Calculated properties

Nb4MnRuIr6 [C2/m] was studied in vdW-DF, where its total magnetic moment per atom equals 0.14 μB per atom.
$\mathrm{Bi_{Ga}}$ in SC16 GaAs (1/16 substitution) was studied in rev-vdW-DF2, where its calculated electronic gap between occupied and empty levels equals 0.000 eV.
Within PBEsol, the (010) surface of In2Al2PSb3 [Cm] (10.9 Å film) is found to have an EA of 4.25 eV.
Within r2SCAN+D4, a neutral S vacancy (site 4 of 4) in AgS2 [Cc] (36-atom cell, S-rich) is found to have an E$_{form}$ of 0.66 eV.
$\mathrm{Te_{i}}^{×}$ in rhombohedral Ti$_2$SbTe$_2$ [R$\bar{3}$m] (simulation box of 35 atoms) was studied in r2SCAN+D3(BJ)+SOC, where its density of states within about 0.4 eV of the Fermi energy equals 0.674 states/eV per atom.
Within PBEsol, $\mathrm{Y_{i}}^{×}$ in monoclinic Y$_2$CuSe [P2$_1$/m] (pure-element reservoirs, 32-atom supercell) is found to have an E$_{form}$ of 3.42 eV.
Within r2SCAN, $\mathrm{Li_{i}}^{×}$ in β-CaB$_2$H$_8$ [P4$_2$/m] (pure-element reservoirs, 44-atom supercell) is found to have an E$_{form}$ of 1.04 eV.
a (001)-oriented tetragonal Rh$_5$Ni$_4$ surface [I4/mmm] (7.3 Å thick film) was studied in HSE06 (remark: doubtful), where its work function φ equals 4.42 eV.
$\mathrm{Ag_{Mn}}$ (11-fold site) in hexagonal Mn$_2$Ge [P6$_3$/mmc] (x_Ag = 25%) was studied in PBEsol (remark: doubtful), where its density of states within about 0.4 eV of the Fermi energy equals 0.781 states/eV per atom, its electron spin polarization in an energy window around E$_F$ equals -0.78 %, its net spin magnetisation per cell equals 3.876 μB and its largest atomic spin magnetic moment equals 3.007 μB.
Within LAK, Mg4Rh7As6 [Im-3m] is found to have a density of states within about 0.4 eV of the Fermi energy of 0.320 states/eV per atom.
monoclinic LaNbO$_4$ was studied in SevenNet-l3i5 (machine-learned potential) (remark: doubtful), where its cell volume per atom equals 14.5 A^3/atom. Measurements on it find a volume of 13.85 Å³/atom (diffraction).
Within HSE06, a (100)-oriented orthorhombic Ba$_2$CdBi$_2$ surface [Cmc2$_1$] (7.5 Å thick film) is found to have a VBM depth below vacuum of 3.78 eV.
Within r2SCAN, a (101)-oriented tetragonal Cd$_2$GeSe$_4$ surface [I$\bar{4}$2m] (5.2 Å thick film) is found to have a surface formation energy of 0.26 J m-2.
Within PBEsol, $\mathrm{Ta_{Ti}}$ in tetragonal Ti$_2$MoBi [P4/mmm] (1/16 substitution) is found to have a substitution energy of 0.80 eV.
The (001) surface of Ca3FeN3 [Cmcm] (9.9 Å film) was studied in HSE06, where its total magnetic moment per atom equals 0.43 μB per atom.
Within r2SCAN, trigonal Co$_2$Ga$_2$Sn [P$\bar{3}$m1] is found to have a unit-cell parameter a of 4.184 Å and a cell length c of 4.871 Å.
Within r2SCAN, a (11$\bar{2}$0)-oriented trigonal Ga$_3$N$_2$P surface [P3m1] (8.5 Å thick film) is found to have a surface formation energy of 0.72 J m-2.
$\mathrm{Na_{Ca}}$ in orthorhombic CaMg$_2$Ti$_2$O$_7$ [Imm2] (1/4 substitution) was studied in HSE06, where its calculated largest gap near E$_F$ equals 3.811 eV and its calculated electronic gap between occupied and empty levels equals 0.000 eV.
Within PBEsol, hexagonal HfWN$_2$ [P$\bar{6}$] is found to have a density of states within about 0.4 eV of the Fermi energy of 0.163 states/eV per atom.
Sr2Ca6SiGe3 [Pm] was studied in PET-OMat-S+D3(BJ) (machine-learned potential), where its ΔE$_f$ equals -0.62 eV atom⁻¹.
Within HSE06, a (110) thin film of Ta$_2$AuAl (ca. 8 Å thick, outermost aluminum exchanged for indium) is found to have a calculated band-gap energy of 0.00 eV.
a (10$\bar{1}$0)-oriented hexagonal La$_3$PdSn$_3$Ge$_2$ surface [P$\bar{6}$2m] (19.8 Å thick film) was studied in HSE06, where its calculated band-gap energy equals 0.00 eV.
Within HSE06, Cs4KRb3Hg4Te4 [P222] is found to have a cell volume per atom of 43.5 A^3/atom.
monoclinic Pb$_2$TeO$_5$ [C2/m] was studied in GW (G₀W₀@PBE), where its calculated band-gap energy equals 3.38 eV.
$\mathrm{V_{Cu}}^{×}$ (site 3 of 3) in monoclinic Sr$_2$LaCu$_9$ [C2/m] (simulation box of 36 atoms) was studied in HISS, where its density of states within about 0.4 eV of the Fermi energy equals 0.403 states/eV per atom.
a (010)-oriented orthorhombic Ti$_5$NbCo$_6$ surface [Immm] (9.7 Å thick film) was studied in r2SCAN, where its mean nearest-neighbour distance equals 2.446 Å, its height difference between the highest and lowest nuclei in the film equals 9.062 Å and its shortest interatomic contact equals 2.356 Å.
Within r2SCAN, $\mathrm{P_{Zn}}^{×}$ in hexagonal Ca$_2$AgZn$_2$P$_3$ [P6$_3$/mmc] (pure-element reservoirs, 48-atom supercell) is found to have an E$_{form}$ of 2.71 eV.
Bi substituting for S (site 2 of 3) in HgZn3S4 [Pmn21] (1 in 16) was studied in PBEsol+U, where its net spin magnetisation per cell equals 0.997 μB and its largest atomic spin magnetic moment equals 0.364 μB.
Within PBEsol, a (10$\bar{1}$0)-oriented rhombohedral Ti$_3$Rh$_4$Au surface [R$\bar{3}$m] (6.3 Å thick film) is found to have a work function φ of 4.19 eV.
Within r2SCAN, a (110) thin film of LaAu$_2$ (roughly 8 angstroms thick) is found to have a work function φ of 3.34 eV.
Y2Ni3 [Cmce] was studied in PBEsol, where its cell volume per atom equals 16.8 A^3/atom.
Within v2-sregTM, $\mathrm{Mg_{Y}}^{×}$ in rhombohedral SrMg$_9$Y$_2$ [R$\bar{3}$m] (simulation box of 48 atoms) is found to have a density of states within about 0.4 eV of the Fermi energy of 0.761 states/eV per atom.